First-principles data

Ge1 Se5 Sn4 (space group I4, No. 79) was studied in PBEsol, where its second-order elastic constant C44 equals 8.18 GPa and its Poisson's ratio (Hill) equals 0.294.
Ag5 Pt4 (space group I4/mmm, No. 139) was studied in EAM (force field), where its second-order elastic constant C44 equals 69.61 GPa, its highest Γ-point phonon frequency of the simulation cell equals 182.0 cm⁻¹, its Poisson's ratio (Hill) equals 0.364, its polycrystalline longitudinal sound velocity equals 3.697 km/s, its transverse sound velocity vt of the polycrystalline aggregate equals 1.710 km/s and its Debye temperature derived from elastic moduli equals 229.5 K.
Ba2 Cu1 Ni1 (space group R3m, No. 160) was studied in MACE-MPA-0 (machine-learned potential), where its second-order elastic constant C44 equals 2.33 GPa, its Poisson's ratio (Hill) equals 0.280, its polycrystalline longitudinal sound velocity equals 2.038 km/s, its transverse sound velocity vt of the polycrystalline aggregate equals 1.126 km/s and its Debye temperature derived from elastic moduli equals 112.9 K.
Within r2SCAN, As2 Cd1 Li2 Mg1 (space group P-4m2, No. 115) is found to have a second-order elastic constant C44 of 38.69 GPa, a Poisson's ratio (Hill) of 0.210, a polycrystalline longitudinal sound velocity of 4.947 km/s, a transverse sound velocity vt of the polycrystalline aggregate of 2.996 km/s and a Debye temperature derived from elastic moduli of 362.6 K.
Ag2 Au3 (space group I4/mmm, No. 139) was studied in PET-OMat-S (machine-learned potential), where its second-order elastic constant C44 equals 29.39 GPa, its Poisson's ratio (Hill) equals 0.417, its polycrystalline longitudinal sound velocity equals 3.064 km/s, its transverse sound velocity vt of the polycrystalline aggregate equals 1.156 km/s and its Debye temperature derived from elastic moduli equals 149.4 K.
In the lab, Lu1 O4 P1 (I41/amd) shows a Poisson's ratio of 0.31 (Hill average of elastic constants measured by Brillouin scattering), a longitudinal speed of sound of 6.4 km/s (as a Hill average, from the elastic constants), a transverse speed of sound of 3.351 km/s (single crystal, Hill average of earlier measured single-crystal elastic constants) and a Debye temperature of 495 K (as a Hill average, from the elastic constants). Within MACE-MPA-0 (machine-learned potential), Lu1 O4 P1 (space group P4/nbm, No. 125) is found to have a second-order elastic constant C44 of 100.2 GPa, a Poisson's ratio (Hill) of 0.313, a polycrystalline longitudinal sound velocity of 6.011 km/s, a transverse sound velocity vt of the polycrystalline aggregate of 3.134 km/s and a Debye temperature derived from elastic moduli of 475.2 K.
SrRuAgP (space group P4/nmm) was studied in MACE-MPA-0 (machine-learned potential), where its second-order elastic constant C44 equals 7.11 GPa and its Poisson's ratio (Hill) equals 0.335.
Within Stillinger-Weber (force field), Cd3 S2 Te3 Zn2 (space group R3m, No. 160) is found to have a second-order elastic constant C44 of 22.66 GPa, a Poisson's ratio (Hill) of 0.317, a polycrystalline longitudinal sound velocity of 4.025 km/s, a transverse sound velocity vt of the polycrystalline aggregate of 2.085 km/s and a Debye temperature derived from elastic moduli of 230.1 K.
Within MACE-MPA-0 (machine-learned potential), Al4 As1 Sb3 (space group I-42m, No. 121) is found to have a second-order elastic constant C44 of 34.60 GPa, a highest Γ-point phonon frequency of the simulation cell of 300.3 cm⁻¹, a Poisson's ratio (Hill) of 0.293, a Vickers hardness (empirical model) of 4.026 GPa, a polycrystalline longitudinal sound velocity of 4.742 km/s and a transverse sound velocity vt of the polycrystalline aggregate of 2.565 km/s.
Within SevenNet-0 (machine-learned potential), Ca1 Co4 La1 P4 (space group P4/mmm, No. 123) is found to have a second-order elastic constant C44 of 39.07 GPa, a Poisson's ratio (Hill) of 0.323, a polycrystalline longitudinal sound velocity of 4.802 km/s, a transverse sound velocity vt of the polycrystalline aggregate of 2.454 km/s and a Debye temperature derived from elastic moduli of 331.1 K.
Pd4Au5 (space group I4/mmm) was studied in SevenNet-l3i5 (machine-learned potential), where its second-order elastic constant C44 equals 53.55 GPa, its Poisson's ratio (Hill) equals 0.393, its polycrystalline longitudinal sound velocity equals 3.531 km/s, its transverse sound velocity vt of the polycrystalline aggregate equals 1.481 km/s and its Debye temperature derived from elastic moduli equals 194.6 K.
Hf2FeIr2CoGa2 (space group P-4m2) was studied in SevenNet-0 (machine-learned potential), where its second-order elastic constant C44 equals 29.74 GPa and its Poisson's ratio (Hill) equals 0.462.
Within PBEsol, Cr2 Ta1 W1 (space group Fm-3m, No. 225) is found to have a second-order elastic constant C44 of 87.81 GPa, a Poisson's ratio (Hill) of 0.318, a polycrystalline longitudinal sound velocity of 5.469 km/s, a transverse sound velocity vt of the polycrystalline aggregate of 2.823 km/s and a Debye temperature derived from elastic moduli of 391.7 K.
Co1 Cu2 Ni1 (space group R-3m, No. 166) was studied in EAM (force field), where its second-order elastic constant C44 equals 58.28 GPa, its Poisson's ratio (Hill) equals 0.293, its polycrystalline longitudinal sound velocity equals 5.099 km/s, its transverse sound velocity vt of the polycrystalline aggregate equals 2.760 km/s and its Debye temperature derived from elastic moduli equals 407.6 K.
Within MACE-MPA-0 (machine-learned potential), Ge2 Ni2 Pt1 Rh1 (space group P4mm, No. 99) is found to have a second-order elastic constant C44 of 15.18 GPa and a Poisson's ratio (Hill) of 0.416.
IrRhCoAl3 (space group P4mm) was studied in PET-OMat-S (machine-learned potential), where its second-order elastic constant C44 equals 119.6 GPa, its Poisson's ratio (Hill) equals 0.267, its polycrystalline longitudinal sound velocity equals 6.048 km/s, its transverse sound velocity vt of the polycrystalline aggregate equals 3.411 km/s and its Debye temperature derived from elastic moduli equals 480.9 K.
Within PET-OMat-S (machine-learned potential), HfTiTa2Ge2 (space group I4mm) is found to have a second-order elastic constant C44 of 52.27 GPa and a Poisson's ratio (Hill) of 0.329.
Within SevenNet-l3i5 (machine-learned potential), Ni5 Ti3 (space group P4/mmm, No. 123) is found to have a second-order elastic constant C44 of 44.35 GPa and a Poisson's ratio (Hill) of 0.391.
Within PET-MAD-S 1.6 (machine-learned potential), Ag1 Al1 Hg2 Te4 (space group I-42m, No. 121) is found to have a second-order elastic constant C44 of 19.44 GPa and a Poisson's ratio (Hill) of 0.358.
Cl4 Cs2 Mg1 (space group I4/mmm, No. 139) was studied in revPBE0, where its second-order elastic constant C44 equals 5.27 GPa, its Poisson's ratio (Hill) equals 0.267, its polycrystalline longitudinal sound velocity equals 2.872 km/s, its transverse sound velocity vt of the polycrystalline aggregate equals 1.619 km/s and its Debye temperature derived from elastic moduli equals 166.2 K.
Within PBEsol, Hg3 Te5 Zn2 (space group I-4m2, No. 119) is found to have a second-order elastic constant C44 of 24.07 GPa, a Poisson's ratio (Hill) of 0.332, a polycrystalline longitudinal sound velocity of 3.071 km/s, a transverse sound velocity vt of the polycrystalline aggregate of 1.542 km/s and a Debye temperature derived from elastic moduli of 162.7 K.
Ni9 Y1 Zr2 (space group R-3m, No. 166) was studied in SevenNet-l3i5 (machine-learned potential), where its second-order elastic constant C44 equals 51.34 GPa, its Poisson's ratio (Hill) equals 0.352, its polycrystalline longitudinal sound velocity equals 5.506 km/s, its transverse sound velocity vt of the polycrystalline aggregate equals 2.629 km/s and its Debye temperature derived from elastic moduli equals 367.3 K.
Ge1 Mn2 Se4 (space group I-42m, No. 121) was studied in SevenNet-0 (machine-learned potential) (remark: not the ground state), where its second-order elastic constant C44 equals 17.29 GPa, its Poisson's ratio (Hill) equals 0.297, its polycrystalline longitudinal sound velocity equals 3.113 km/s, its transverse sound velocity vt of the polycrystalline aggregate equals 1.672 km/s and its Debye temperature derived from elastic moduli equals 184.7 K.
Within PET-OMAD-S (machine-learned potential), Sc1 Zn2 Zr1 (space group P4/mmm, No. 123) is found to have a second-order elastic constant C44 of 68.61 GPa, a Poisson's ratio (Hill) of 0.309, a polycrystalline longitudinal sound velocity of 4.836 km/s, a transverse sound velocity vt of the polycrystalline aggregate of 2.543 km/s and a Debye temperature derived from elastic moduli of 324.2 K.